Simulation summary

With hybrid DFT (HSE06), we obtain for YCl3 (space group C2/m) a length of lattice vector a of 6.967 angstrom, a b-axis lattice constant of 12.056 angstrom, a cell length c of 7.122 angstrom and a unit cell parameter beta of 108.27 degrees. Experimentally, it has a = 6.92, b = 11.94, c = 6.44 Å (diffraction, on the paper's own axes).
With BLYP, we obtain for Ca<sub>3</sub>Fe<sub>2</sub>Si<sub>3</sub>O<sub>12</sub> garnet (remark: in its own antiferromagnetic order) a net magnetization of 0.0 μB per atom.